Simulation summary

Experiment gives unstrained ZnO (P63mc) a band gap of 3.37 eV (300 K). We ran HISS on wurtzite ZnO (space group P63mc) (-1% uniaxial strain along [11-20]) and found that its calculated band gap is 3.5 eV.
In experiments on unstrained MnGa2S4 (I-4), the band gap is 3.75 eV (single crystal, along c, spectroscopic ellipsometry). When defect chalcopyrite manganese thiogallate (-1.5% isotropic strain within the (001) plane) is calculated with MGGAC, the calculated band gap is 2.7 eV.
We ran DFT-HSE06 on Nb$_{5}$Rh (space group #10) and found that its calculated band gap is 0.0 eV.
We ran DSH on BeCd$_{3}$S$_{4}$ (space group #121) and found that its calculated band gap is 3.2 eV.
We ran rMS-RPBEl on LiZrNO (space group P-6m2) and found that its calculated band gap is 1.8 eV.
When Rb$_{2}$PtO$_{2}$ (space group #71) is calculated with DFT-PBEsol, the calculated band gap is 1.4 eV.
When Cs$_{2}$CaH$_{2}$F$_{2}$ (space group #139) (under 2 GPa) is calculated with DFT-HSE06, the calculated band gap is 4.6 eV.
When AlBN$_{2}$ (space group #115) (under 10 GPa) is calculated with DFT-HSE06, the calculated band gap is 4.5 eV.
We ran DFT-HSE06 on ordered GaAlTe$_{0.5}$S$_{1.5}$Se (space group #1) and found that its calculated band gap is 2.8 eV.
When BaSr$_{2}$O$_{3}$ (space group #164) is calculated with DFT-HSE06, the calculated band gap is 4.2 eV.
We ran ωB97X on NaSnGaF6 (space group P3) and found that its calculated band gap is 10.3 eV.
When ordered In$_{0.8}$Al$_{0.2}$P$_{0.8}$Sb$_{0.2}$ (space group #160) is calculated with DFT-PBEsol, the calculated band gap is 0.0 eV.